Calculated properties

1. orthorhombic WV (space group Cmmm, orthorhombic): LDA mean atomic volume 14 Å^3/atom
2. hexagonal Cu<sub>4</sub>PtCa (space group P-6m2, hexagonal): HISS+SOC mean atomic volume 16 Å^3/atom
3. trigonal InPbCsCl<sub>6</sub> (space group P312, trigonal), under uniaxial strain of -1.6% in the [11-20] direction: r²SCAN+rVV10 mean atomic volume 36 Å^3/atom
4. rhombohedral Sn<sub>4</sub>Cu<sub>2</sub>In (space group R-3m, rhombohedral), ε<sub>biax</sub> = +2% in the (11-20) plane: r²SCAN mean atomic volume 23 Å^3/atom
5. BaNb2O6 (space group C2/m): MACE-MPA-0 (machine-learned potential) mean atomic volume 16 Å^3/atom; vs measured: BaNb2O6 (P21/c): volume = 13.86 Å³/atom (diffraction)
6. monoclinic Y<sub>2</sub>SiTe (space group C2/m, monoclinic): HSE12 mean atomic volume 27 Å^3/atom
7. trigonal Pt<sub>2</sub>Zr<sub>4</sub>CN (space group P-3m1, trigonal): HSE06 mean atomic volume 16 Å^3/atom
8. tetragonal Pd<sub>2</sub>NiMg (space group P4/mmm, tetragonal): rVV10 mean atomic volume 15 Å^3/atom
9. CaMgScIn (space group F-43m): PBEsol mean atomic volume 25 Å^3/atom
10. rhombohedral zirconium diselenide (ZrSe<sub>2</sub>) (space group R-3m, rhombohedral): r²SCAN+D3(BJ) mean atomic volume 26 Å^3/atom
11. orthorhombic NiCoGe<sub>2</sub> (space group Pmc2<sub>1</sub>, orthorhombic): r²SCAN mean atomic volume 13 Å^3/atom
12. ZrNbSiC (space group P-6m2): r²SCAN+SOC mean atomic volume 15 Å^3/atom